PBE run on InGaNAs (Pmc2₁, No. 26) finished: density of states within about 0.4 eV of the Fermi level = 0.174 states/eV per atom
PBE run on In3Al2P3As2 (Cm), (010) surface, 8.2 Å film finished: electron affinity = 3.86 eV
SevenNet-0+D3(BJ) (machine-learned potential) run on CaF2 (Fm-3m), neutral F interstitial, 24-atom cell, F-rich finished: defect formation energy = 0.17 eV
PBE run on CdHgSSe (R3m), Al substituting for Hg, under -3% of biaxial strain in the (0001) plane (on the ordered crystal's own axes), 1 in 7 finished: calculated gap between filled and empty levels = 0.000 eV
PET-MAD-S 1.6 (machine-learned potential) run on GeSiO₄ (110) surface (C222₁, No. 20), t_film = 10.2 Å finished: surface energy = 1.24 J/m2
r2SCAN run on Cd₅SSe₄ (Imm2, No. 44), neutral Liᵢ, 30-atom supercell, referenced to the pure elements finished: defect formation energy = -0.33 eV
PBEsol run on InGa₃O₆ (Cm, No. 8), Si(Ga) (site 1 of 3), 11.1% Si substitution finished: calculated widest gap near the Fermi level = 1.562 eV, calculated gap between filled and empty levels = 0.000 eV; vs measured: In0.5Ga1.5O3 (alloy, monoclinic beta-Ga2O3 type (dominant), C2/m): band gap 4.55 eV (film)
PBE run on nickel monoaluminide, (110)-oriented film, thickness ~14 Å, Mg replacing the outermost Al atoms finished: mean distance to the nearest neighbour = 2.473 Å, height between the outermost atoms = 13.13 Å, distance from a replaced site to the nearest atom of the rest of the film = 2.576 Å